hexagonal FeTe: theory against experiment

Lattice constant c: calculated: rev-vdW-DF2 5.032 Å; PBEsol 4.97 Å; PBE 5.064 Å | expt.: 5.651 Å (diffraction)
Volume: calculated: SevenNet-l3i5 (machine-learned potential) 18.48 Å³/atom; PBEsol 17.32 Å³/atom; PET-OMat-S (machine-learned potential) 19.07 Å³/atom; MACE-MPA-0 (machine-learned potential) 18.5 Å³/atom; LDA 17.01 Å³/atom; CHGNet 0.3.0 (machine-learned potential) 18.39 Å³/atom; PBE 18.57 Å³/atom; PBE+D2 18.28 Å³/atom; rev-vdW-DF2 18.04 Å³/atom | expt.: 17.67 Å³/atom (diffraction)
Lattice constant a: calculated: PBE 4.116 Å; PBEsol 4.01 Å; rev-vdW-DF2 4.069 Å | expt.: 3.8 Å (NiAs type, 298 K)